Calculated properties

compound, space group, system, functional, remark, result, measured
C15 Pt2Ho, -, -, r2SCAN+D4, -, cell parameter a 7.594 Å, a = 7.586 Å (diffraction)
rutile-type RuO2, -, -, r2SCAN+D4, -, cell parameter a 4.487 Å; lattice constant c 3.107 Å, "a = 4.491, c = 3.107 Å (295 K, powder X-ray diffraction)"
K2CrO4, Pnma, -, PBE0, -, ε∞ 2.54, -
C-type Dy2O3, -, at the r²SCAN equilibrium geometry, B3LYP, 4f levels left out, calculated band-gap energy 5.90 eV, band gap = 5.0 eV
TiOBr, Pmmn, -, HSE06+D3, in its own antiferromagnetic order, net spin moment 0.00 Bohr magnetons per atom, -
orthorhombic Lu7CsSe11, Cmce, -, SCAN, -, cell parameter a 15.876 Å; cell parameter along the b axis 13.834 Å; lattice constant c 19.488 Å, "a = 15.849, b = 13.858, c = 19.509 Å (293 K, diffraction, on the paper's own axes)"
orthorhombic InSmBa2Te5, Cmc2_1, -, RPBE, -, cell parameter a 4.658 Å; cell parameter along the b axis 21.165 Å; lattice constant c 14.553 Å, "a = 4.535, b = 20.151, c = 14.086 Å (153 K, diffraction, on the paper's own axes)"
Ti2SnC MAX phase, P63/mmc, -, HSE06+D3, -, compression modulus 169 GPa, bulk modulus = 152 GPa (MAX phase)